Task: estimate the DFT (PBE) result for Ga3Al3As5P (P3m1).
Answer: direction-averaged hole mass m_h (harmonic mean) 0.145 m₀

Q: What does DFT (PBEsol) give for ZnSiN2 (zinc silicon nitride) (R3m)?
A: The mean atomic volume is 10.5 Å³/atom.

Q: What does DFT (PBEsol) give for hexagonal La2O2S (P-3m1) (-1.2% uniaxial strain along [0001])?
A: The unit cell dimension a is 4.030 Å, the unit cell dimension c is 6.789 Å, the D_calc is 5.946 g/cc, the mean distance to the closest neighbouring atom is 2.503 Å, the d_min(La–first shell) is 2.378 Å and the largest La–ligand distance in the first coordination shell is 2.408 Å.
In experiments on unstrained La2O2S (Ce2O2S type, P-3m1), a = 4.04, c = 6.89 Å. In experiments on unstrained La2O2S (P-3m1), the density is 5.77 g/cm³.

Q: What does GLLB-SC give for orthorhombic tridymite (silica) (C222_1) (-1.2% uniaxial strain along [100])?
A: The calculated smallest direct gap is 9.878 eV.
Experiment gives unstrained SiO2 (P42/mnm) an optical gap of 8.75 eV (single crystal, 290 K, optical absorption threshold).